formula & symmetry & system & expt. & theory & remark & result \\
\hline
AlBNP & Pmm2 & (010) in-plane biaxial strain of -3% & - & r²SCAN+D4 & doubtful & total energy per atom referenced to zero strain 15.21 meV per atom \\
AgLa & Pm-3m & constrained to the MgLa lattice & unstrained AgLa (Pm-3m): band gap = 0 eV (a metal, no gap) & HSE06 & - & calculated band-gap energy 0.00 eV \\
zinc-blende GaSb & F-43m & +2.25% shear strain between [110] and [001] & - & MACE-MPA-0 (machine-learned potential) & - & lowest ω$_{opt}$(Γ) (< 0 if imaginary) 197.9 1/cm \\
InHBr2 & P63/mmc & - & - & CAM-B3LYP & - & calculated minimum vertical band gap 4.718 eV \\
Mo$_{4}$SSe$_{7}$ & P3m1 & - & - & rVV10 & - & theoretical density 6.421 g/cc; mean NN distance 2.565 angstrom; unit cell dimension a 3.338 angstrom; c 25.96 angstrom; mean distance between the molybdenum site and the 6 closest atoms 2.572 angstrom \\
LuFCl$_{2}$ & C2/c & - & - & GGA-PBEsol & - & formation energy from the elements -2.85 eV per atom \\
WPt$_{3}$Cu$_{2}$ & P4/mmm & - & - & EAM (force field) & doubtful: it relaxed to a cell whose proportions differ from the given one's by over 8% & elastic tensor component C$_{44}$ 75.90 GPa; isotropic Poisson ratio (VRH) 0.378; speed of sound (longitudinal, polycrystalline) 3.840 km s⁻¹; polycrystalline shear wave velocity 1.701 km s⁻¹; θ$_{D}$ from the mean sound velocity 236.7 K \\
BeSiBi$_{2}$ & I-42d & - & - & r²SCAN & - & theoretical density 6.934 g/cc; mean NN distance 2.566 angstrom; unit cell dimension a 6.009 angstrom; c 12.07 angstrom; average distance from Bi to its 4 nearest neighbors 2.609 angstrom \\
InHSe & P-1 & - & - & SCAN+rVV10 & doubtful: it includes the strain energy of another functional's geometry & formation energy from the elements -0.39 eV per atom \\
BaGaSi & P-6m2 & - & - & r²SCAN & - & theoretical density 4.869 g/cc; mean NN distance 2.815 angstrom; average distance from Si to its 3 nearest neighbors 2.444 angstrom; average distance from Ga to its 3 nearest neighbors 2.444 angstrom \\
B$_{3}$PAsSb & P3m1 & - & - & PET-MAD-S 1.6 (machine-learned potential) & - & elastic tensor component C$_{44}$ 98.90 GPa; isotropic Poisson ratio (VRH) 0.175; Vickers hardness (empirical model) 16.73 GPa; speed of sound (longitudinal, polycrystalline) 7.511 km s⁻¹; polycrystalline shear wave velocity 4.712 km s⁻¹; θ$_{D}$ from the mean sound velocity 634.6 K \\
Be$_{2}$Zn$_{2}$TeSe$_{3}$ & Pm & (100) in-plane biaxial strain of +2% & - & optB88-vdW & - & total energy per atom referenced to zero strain 7.020 meV per atom; mean biaxial stress (tension positive) 2.528 GPa \\
Y$_{2}$CrN & R-3m & (0001) in-plane biaxial strain of -1.5% & - & SevenNet-l3i5 (machine-learned potential) & without LO-TO splitting & maximum zone-center phonon frequency (no LO-TO splitting) 282 1/cm \\
Al2HfN2 & R-3m & on the lattice of Sc2HfN2 & - & LDA & - & D(E) averaged from about 0.2 eV below to about 0.2 eV above E$_{F}$ 0.259 states/eV per atom \\
Pb2Sb2O7 & C2/m & on the lattice of Ca2Sb2O7 & - & GGA-PBEsol & - & mean NN distance 1.952 angstrom; mean distance between the lead site and the 6 closest atoms 2.408 angstrom \\
ScGaAl$_{2}$N$_{4}$ & P2/m & - & - & mBJ & - & calculated minimum vertical band gap 2.798 eV \\
InGa$_{4}$P$_{3}$As$_{2}$ & Imm2 & - & - & HSE06 & - & calculated band-gap energy 1.73 eV \\
Na$_{2}$PbGeSe$_{4}$ & Cm & (010) in-plane biaxial strain of +2.25% & - & GGA-PBEsol & - & calculated minimum vertical band gap 1.273 eV \\
plutonium(III) chloride & P6$_{3}$/m & (0001) in-plane biaxial strain of +1.5% & - & r²SCAN & - & maximum spin magnetic moment on a single atom 4.804 Bohr magnetons; total energy per atom referenced to zero strain 1.681 meV per atom; mean biaxial stress (tension positive) 0.686 GPa \\
Sr$_{8}$SbAs$_{3}$ & Amm2 & - & - & GGA-PBEsol & - & polycrystalline shear wave velocity 2.262 km s⁻¹; θ$_{D}$ from the mean sound velocity 232.8 K \\
LiLuC$_{2}$O$_{6}$ & R-3 & [0001] axis strained uniaxially by +0.8% & - & r²SCAN & - & strain averaged over the two transverse directions -0.121 % \\
CdHg$_{4}$SeTe$_{4}$ & R3m & - & - & r²SCAN+D3(BJ) & - & formation energy from the elements -0.25 eV per atom \\
Ti$_{3}$ZnC & P6$_{3}$/mmc & - & - & GGA-PBEsol & without LO-TO splitting & maximum zone-center phonon frequency (no LO-TO splitting) 752 1/cm \\
Y3AsTe2 & P-3m1 & +1.5% biaxial strain in the (0001) plane & - & r²SCAN+SOC & - & cell volume per atom 28.1 Å³ per atom \\